According to r2SCAN+rVV10, V2SeS (space group P-6m2) has a maximum on-site magnetic moment of 2.26 μB, a saturation magnetization of 0.00 T and an E(lowest non-FM order) − E(FM) of -309 meV per magnetic atom. According to RPBE, C15 CaNi2 (space group Fd-3m) (compare: unasked) has a V_RPBE of 16.16 Å^3/atom, an energy of formation E_f at the RPBE level of -0.161 eV per atom and a highest RPBE on-site magnetic moment of 0.00 μB. At the GGA-PBE level, MnKO2 (space group I-42d, no. 122) shows a maximum on-site magnetic moment of 2.84 μB, a saturation magnetization of 0.00 T, an unsigned degree of spin polarisation at EF of 0.0 % and an E(lowest non-FM order) − E(FM) of -81 meV per magnetic atom. Experiment gives Pb2Au (I4/mcm) a formation enthalpy of -9.61 kJ/mol (at 298 K, by solution calorimetry in liquid lead). At the r²SCAN level, anyuiite (Pb2Au) shows a formation energy of -0.08 eV per atom. At the r²SCAN level, Al6Hg3S11 (space group P1, no. 1) shows a net spin moment of 0.00 μ_B/atom. At the GGA-PBE level, TiPt8 (space group I4/mmm) shows a formation energy of -0.45 eV per atom. At the GGA-PBE level, VCr2ReB4 (space group Imm2) shows a net spin moment of 0.00 μ_B/atom. At the a learned potential, on a structure that the potential relaxed and DFT didn't level, NiBaF6 (space group F-43m, no. 216) shows a volume of the MLFF-optimized structure without DFT optimization of 15.43 Å^3/atom, an E_f (MLIP energy and geometry, not DFT-relaxed) of -2.593 eV per atom and a MLIP energy above competing phases (MLIP-relaxed structure, no DFT relaxation) of 26 meV atom⁻¹. According to r²SCAN, IrCr3N (space group Pm-3m, no. 221) has a net spin moment of 0.34 μ_B/atom. At the r²SCAN level, CsNaCr2As2 (space group P4/nmm) shows a density ρ of 3.75 g cm⁻³, an energy above the convex hull of competing phases of 12 meV atom⁻¹, a crystal binding energy relative to isolated atoms of 2.83 eV per atom and a DOS at the Fermi level of 0.36 per eV per atom. At the HSE level, V2Ca5N6 (space group C2/m, no. 12) shows a calculated direct band gap of 1.27 eV. According to r²SCAN, SrAlF5 (space group C2/c) has a net spin moment of 0.00 μ_B/atom. At the r²SCAN level, HfPd6Tl (space group P-6m2) shows a net spin moment of 0.00 μ_B/atom. According to PBEsol+U+V, tavorite-type FeSO4F (space group C2/c, no. 15) has a d character of the VBM (PBEsol+U+V) of 2 %, an average U value from linear response theory of 6.82 eV and a mean linear-response V (metal–ligand) of 1.59 eV. According to r2SCAN+U+rVV10, RbMnPdBr5 (space group P21/m) has a density ρ of 4.45 g cm⁻³. At the r²SCAN level, Tc2FeSi (space group Fm-3m) shows a formation energy of -0.33 eV per atom. At the r²SCAN level, wurtzite GaAs shows a net spin moment of 0.00 μ_B/atom. According to r²SCAN, LiPt4Zn3 (space group P4/mmm) has a bulk modulus K of 158 GPa. According to r²SCAN, U5C2PS2 (space group R-3m, no. 166) has a calculated bandgap of 0.00 eV. According to r2SCAN+rVV10, Ba2Ga6Se11 (space group P1) has a net spin moment of 0.00 μ_B/atom. At the HSE level, LaAsS (space group Pnma, no. 62) shows a density ρ of 5.74 g cm⁻³. At the r2SCAN+U level, ReCrF6 (space group P-1, no. 2) shows a net spin moment of 0.12 μ_B/atom. According to LAK, K2SiP2 (space group Ibam, no. 72) has a volume of 27.0 Å^3/atom. At the HSE level, Nowotny–Juza CdLiAs shows a calculated bandgap of 0.69 eV. According to r²SCAN, MgClF (space group P4/nmm, no. 129) has a density ρ of 2.83 g cm⁻³, an energy above the convex hull of competing phases of 180 meV atom⁻¹ and a crystal binding energy relative to isolated atoms of 4.11 eV per atom. According to G0W0@r2SCAN, before the exciton, VTaYLuO8 (space group I-4, no. 82) has a calculated G₀W₀ quasiparticle gap (excitonic effects neglected) of 4.99 eV. According to r²SCAN, Ni3Ca (space group R-3m, no. 166) has a volume of 14.2 Å^3/atom. According to r2SCAN+U+rVV10, FeSr2O4 (space group Cmce, no. 64) has a volume of 13.1 Å^3/atom. According to r²SCAN, Tl5Sm3 (space group Cmcm, no. 63) (remark: 4f moments left out) has a net spin moment of 0.00 μ_B/atom. At the HSEsol level, InRbSe2 (space group I4/mcm, no. 140) shows a calculated bandgap of 2.66 eV. At the r²SCAN level, La6NiCdSn (space group Immm) shows a net spin moment of 0.00 μ_B/atom. According to GGA-PBE, Mn2LaGe2 (space group I4/mmm, no. 139) has a formation energy of -0.46 eV per atom.